Compound  Space group  Case  Theory  Result  expt.
K2HgF4  I4/mmm  -  r²SCAN+rVV10  mass per unit volume 4.41 g/cm^3; formation energy with respect to competing phases 66 meV/atom; cohesive energy (E_coh) 3.25 eV atom⁻¹  -
LuCuTe2  P3m1  temperature: 600, doping: 20  scattering in proportion to the density of states in r²SCAN with spin-orbit coupling  n-type Seebeck coefficient S (n = 10²⁰ cm⁻³, T = 600 K, scattering rate ∝ DOS) -284 μV K⁻¹; p-type Seebeck coefficient S (10²⁰ cm⁻³, 600 K, DOS-proportional scattering) 85 μV K⁻¹  -
LuYCu2Sn2  P3m1  -  r²SCAN  mass per unit volume 8.30 g/cm^3; formation energy with respect to competing phases 8 meV/atom; cohesive energy (E_coh) 4.43 eV atom⁻¹; total density of states (TDOS) at EF 0.12 per eV per atom  -
CsTlCuI₃ (cesium thallium copper iodide)  Cmcm  no spin  r²SCAN+rVV10  mean atomic volume 40.0 A^3/atom  -
TaCBr  Pmmn  -  r²SCAN+rVV10  magnetic moment 0.00 μB/atom  -
K16Si7O12  P-43n  -  r²SCAN with independent particles and HSE06's gap, at long wavelengths  IPA birefringence Δn(0) in the static limit 0.000; zero-frequency IPA refractive index n(0) 1.93  -
Na2MgHgP  P4/nmm  -  r²SCAN+rVV10  magnetic moment 0.00 μB/atom  -
ordered W₀.₅Mo₀.₅O₃  P4mm  -  HSE  calculated minimum direct band gap 2.03 eV  -
RbPb(CO3)F  P-6m2  -  G0W0 from r²SCAN  calculated difference between the direct and fundamental G0W0 band gaps without excitonic effects 0.46 eV  -
Ag₂HgI₄ (silver mercury iodide)  I4̄2m  -  HSE  calculated band gap 2.10 eV  Ag2HgI4 (I-4): band gap = 2.45 eV (nanostructure, diffuse reflectance)
NaCa₃SbO₆  R3̄c  -  PBEsol, at 300 K with vibrations  PBEsol volume at 300 K including vibrational effects 13.08 A^3/atom  -
Na₂Ti₃O₇ (sodium titanium oxide)  P2₁/m  -  r²SCAN+rVV10  calculated band gap 3.58 eV  optical gap = 3.7 eV (pristine, undoped, UV-vis diffuse reflectance)
SrNiGe₂ (strontium nickel germanide)  Cmcm  -  r²SCAN  formation energy per atom -0.55 eV atom⁻¹  -
HgAsO₃  P3̄1m  -  r²SCAN+D4  formation energy per atom -1.09 eV atom⁻¹  -
Y₂Pd₂In intermetallic  Cmmm  -  r²SCAN  magnetic moment 0.00 μB/atom  -
PbCuScS₃ (lead copper scandium sulfide)  Cmcm  -  r²SCAN+rVV10  mass per unit volume 5.80 g/cm^3; formation energy with respect to competing phases -10 meV/atom; cohesive energy (E_coh) 4.68 eV atom⁻¹  -
SbPO₄  P2₁/m  -  r²SCAN+rVV10  mass per unit volume 4.46 g/cm^3; cohesive energy (E_coh) 5.02 eV atom⁻¹  density = 4.45 g/cm³ (X-ray density)
Nd₂SbTe₃  P2₁/m  -  r²SCAN+rVV10  mean atomic volume 30.1 A^3/atom  -
KCo2P2  I4/mmm  wavelength: 633, thickness: 10  r²SCAN  smallest eigenvalue of the plasma frequency tensor 1.01 eV; optical reflectance for 633 nm light 48 %; −Re(ε)/Im(ε) at a wavelength of 633 nm 0.00; L* value 74; a* (+ red, − green) -3; colour coordinate b* 17  -
rock-salt CsH  Fm3̄m  -  r²SCAN+rVV10  mean atomic volume 31.1 A^3/atom  volume = 32.40 Å³/atom (diffraction)
cubic CsPbCl₃  Pm3̄m  -  r²SCAN+rVV10  mass per unit volume 4.16 g/cm^3; formation energy with respect to competing phases 27 meV/atom; cohesive energy (E_coh) 3.37 eV atom⁻¹  density = 4.168 g/cm³ (cubic perovskite, 323 K, X-ray density)
BaPtHI  R3m  -  HSE  formation energy per atom -0.98 eV atom⁻¹  -
K₂TiOF₄  P4mm  -  HSE  calculated minimum direct band gap 5.91 eV; mass per unit volume 2.60 g/cm^3  -
Tl₃VO₄ (thallium vanadium oxide)  Imm2  -  r²SCAN  maximum eigenvalue of the hole effective-mass tensor 1.78 m₀; energy separation between the highest and second-highest valence bands at the VBM k-point 1.31 eV; minimum energy separation to the next conduction band for states near the CBM 0.28 eV; minimum splitting between the top two valence bands near the VBM 1.03 eV; splitting between the spin-up and spin-down conduction band minima 0.00 eV; magnitude of the exchange splitting of the valence band edge 0.00 eV  -
RbCu₂S₂ (rubidium copper sulfide)  Pnnm  -  rev-vdW-DF2  magnetic moment 0.00 μB/atom  -
Ta6NbAl  I212121  -  r²SCAN  mean atomic volume 17.8 A^3/atom  -
CaMgC  P4/nmm  -  r²SCAN+rVV10  calculated minimum direct band gap 0.63 eV  -
Ta₂CuH₃ (tantalum copper hydride)  P4/nmm  -  r²SCAN  mass per unit volume 12.93 g/cm^3; formation energy with respect to competing phases 96 meV/atom; cohesive energy (E_coh) 4.52 eV atom⁻¹; total density of states (TDOS) at EF 0.35 per eV per atom  -
ScF₃ (scandium fluoride)  P4/mbm  -  r²SCAN  mass per unit volume 2.61 g/cm^3; cohesive energy (E_coh) 5.92 eV atom⁻¹  ScF3 (Pm-3m): cohesive energy = 5.86 eV per atom (heats of formation); ScF3 (rhombohedral): density = 2.5 g/cm³
ScTh₂TaO₈ (scandium thorium tantalum oxide)  P2  -  r²SCAN  mass per unit volume 8.48 g/cm^3; cohesive energy (E_coh) 7.68 eV atom⁻¹  -
K3TaSe4  I-43m  -  r²SCAN+rVV10 with independent particles and HSE06's gap, at long wavelengths  IPA birefringence Δn(0) in the static limit 0.000; zero-frequency IPA refractive index n(0) 2.16  -
θ-CuAl2  I4/mcm  -  GGA-PBE  formation energy per atom -0.16 eV atom⁻¹  formation enthalpy = -9.75 kcal/mol (298 K)